First-principles data

According to MS2, orthorhombic perovskite HfO₃Sr (space group Pnma) has an average volume per atom of 13.6 Å^3/atom.
According to BLYP, rhombohedral BiI3 (space group R-3) (remark: it relaxed far from the starting structure) has an average volume per atom of 89.2 Å^3/atom. In experiments on it, the volume is 42.23 Å³/atom (diffraction).
At the r2SCAN+rVV10 level, Tl2Te3 (space group Cc) shows an average volume per atom of 34.9 Å^3/atom. Measurements on Tl2Te3 (Cc) find a volume of 32.91 Å³/atom (diffraction).
At the vdW-DF3-opt2 level, triclinic KSbSe₂ (space group P1̄) shows an average volume per atom of 30.1 Å^3/atom. As measured, it has a volume of 30.48 Å³/atom (diffraction).